trippkeite (copper(II) metaarsenite) was studied in BLYP (remark: it relaxed far from the starting structure), where its calculated direct band gap equals 1.06 eV.
NZP-type RbTi2(PO4)3 was studied in HSE06 hybrid DFT, where its calculated direct band gap equals 4.49 eV.
Hg3AsS4Br (P6_3mc, no. 186) (on the r2SCAN structure) was studied in QSGW with the vertex, where its calculated direct band gap equals 3.11 eV.
When Li(H2SeO3)(HSeO3) (Pc) is measured, the optical gap is 4.9 eV (single crystal, 293 K, optical absorption edge). lithium trihydrogen selenite (Pc, no. 7) (on the r2SCAN structure) was studied in TASK, where its calculated direct band gap equals 5.60 eV.
scandium trichloride (R-3, no. 148) was studied in revTPSS (remark: it relaxed far from the starting structure), where its calculated direct band gap equals 4.15 eV.
PrLuSe3 (Cmcm, no. 63) (on the r2SCAN+rVV10 structure) was studied in PBEsol-1/2 (remark: 4f levels left out), where its calculated direct band gap equals 2.15 eV.
antimony selenide iodide (Pnma, no. 62) (on the r2SCAN+rVV10 structure) was studied in G0W0 from r2SCAN, plus r2SCAN's shift by spin-orbit coupling, where its calculated direct band gap equals 2.05 eV.
Within HSE06 with spin-orbit coupling, Ba3P3O10Cl (Pca21) (on the r2SCAN structure) is found to have a calculated direct band gap of 7.03 eV.
Measurements on AgAlS2 (I-42d) find a band gap of 3.13 eV (single crystal, room-temperature gap). Within mBJ, chalcopyrite silver thioaluminate (on the r2SCAN structure) is found to have a calculated direct band gap of 3.23 eV.
Experiment gives BiSCl (Pnma) a band gap of 1.89 eV (experimental value quoted from Springer Materials). demicheleite-(Cl) (bismuth thiochloride) (on the r2SCAN+rVV10 structure) was studied in r2SCANh, where its calculated direct band gap equals 2.75 eV.
In experiments on SrCu2O2 (I41/amd), the band gap is 3.3 eV (298 K). Within vdW-DF3-opt2, SrCu2O2 (I41/amd) is found to have a calculated direct band gap of 1.90 eV.
Within G0W0 from PBE, KAsSe2 (Cc, no. 9) (on the r2SCAN+rVV10 structure) is found to have a calculated direct band gap of 2.73 eV.